DFT results

Crystal; Symmetry; Case; Functional; Remark; Result; experimental value
hexagonal-diamond Ge; -; -; AM05; doubtful; "shear modulus (VRH average) 46.56 GPa; E_VRH 112.9 GPa; elastic stiffness c11 137.4 GPa; elastic stiffness c12 36.47 GPa; elastic stiffness c13 23.33 GPa; elastic stiffness c33 148.2 GPa"; Ge (Fd-3m): shear modulus 54.5 GPa (isotropic aggregate from single-crystal data), Young's modulus 138 GPa
B1 LuS; -; -; PET-OMAD-S (machine-learned potential); -; "longitudinal wave speed cL in a polycrystal 4.160 km s⁻¹; speed of sound (shear waves, polycrystal) 1.850 km s⁻¹; Debye temperature ΘD from the average sound velocity 233.9 K"; -
Cs2S; P63/mmc, no. 194; -; PBE+D3; -; formation energy per atom -1.09 eV per atom; Cs2S (Pnma): formation enthalpy -339 kJ/mol (298 K)
GeSb2Te4; -; free-standing 2D crystal; r2SCAN; -; VBM depth below vacuum 4.89 eV; -
F6In2KMo; Fm-3m, no. 225; -; rev-vdW-DF2; -; magnetization M 0.30 μ_B/atom; -
ordered MgSn0.5Ge0.5N2; Pc, no. 7; -; HSE06@PBE; -; calculated VBM–CBM gap 2.81 eV; -
ordered GeS0.5Se0.5; Pmn21, no. 31; -; vdW-DF; doubtful; average electron effective mass 0.35 m_0; -
Mg2O3Zn; Immm, no. 71; +4.5% equibiaxial strain in (001), other strain components zero; PBEsol; -; "nearest-neighbor distance averaged over all atoms 2.159 Å; minimum first-shell distance around Zn 2.182 Å; longest Zn–neighbour distance in the first coordination sphere 2.210 Å"; -
Mo2N3Ta; P63/mmc, no. 194; -; PBEsol; -; formation energy per atom -0.80 eV per atom; -
W2MoSi6; C222; +0.5% biaxial strain in the (001) plane; rev-vdW-DF2; -; "strain-induced change in total energy 0.800 meV per atom; average of the two in-plane principal stresses (tension taken as positive) 1.982 GPa"; -
ordered Mg0.25Cd0.25Zn0.5O; Pm, no. 6; +3.6% [010] uniaxial strain; LDA; -; calculated Eg^dir 0.664 eV; -
zinc blende AsGa; F-43m, no. 216; -0.75% isotropic strain within the (001) plane; Tersoff (force field); -; "strain-induced change in total energy 1.086 meV per atom; average of the two in-plane principal stresses (tension taken as positive) -1.039 GPa"; -
BiCl6Cs2Tl; Fm-3m, no. 225; -; AM05; -; calculated Eg^dir 2.073 eV; -
Sn; Fd-3m, no. 227; under 8 GPa pressure; PBE+D3(BJ); -; bulk modulus 76 GPa; Sn (diamond cubic (alpha), Fd-3m) at ambient pressure: bulk modulus 43 GPa
BaHfO6Ti2; R32, no. 155; -; PBE; -; "density 6.740 g/cc; nearest-neighbor distance averaged over all atoms 2.038 Å; unit cell dimension a 5.638 Å; cell length c 13.62 Å; average distance from the Ba site to its 3 nearest neighbors 2.543 Å"; -
Pb7SiSn2; R3m, no. 160; -; SCAN; -; calculated VBM–CBM gap 0.00 eV; -
GeInNi4; P-6m2, no. 187; -; PET-OMat-S (machine-learned potential); -; bulk modulus 158 GPa; -
AsNbO10Ta2; Pm, no. 6; under 5 GPa pressure; PBE; -; "unit cell dimension a 3.873 Å; cell parameter along the b axis 3.764 Å; cell length c 12.71 Å; density 6.182 g/cc; nearest-neighbor distance averaged over all atoms 1.848 Å; minimum first-shell distance around Nb 1.801 Å"; -
CdCuAl4O8; F-43m; +1% biaxial strain in the (001) plane; vdW-DF; -; "density of states N(E) averaged over approximately EF ± 0.4 eV 0.247 states/eV per atom; spin polarization near the Fermi level -71.45 %; highest spin moment of any atom 0.583 Bohr magnetons"; -
w-BN; P63mc, no. 186; -3% isotropic strain within the (0001) plane; PBEsol; -; "strain-induced change in total energy 38.76 meV per atom; average of the two in-plane principal stresses (tension taken as positive) -37.32 GPa"; -
Ni3Fe; R-3m; -1.5% biaxial strain in the (0001) plane; PBEsol; -; strain perpendicular to the (0001) plane 0.792 %; -
Sb2Se3V3; P-62m, no. 189; -; SevenNet-0 (machine-learned potential); -; min. optical phonon freq. at Γ (imag. as negative) -35.33 cm^-1; -
Sn4Te5Zn; I4/mmm, no. 139; -; BLYP; -; min. optical phonon freq. at Γ (imag. as negative) -94.28 cm^-1; -
MnNi9Pt2; P4/mmm, no. 123; -; PET-OMat-S (machine-learned potential); -; cell volume per atom 11.8 Å³ per atom; -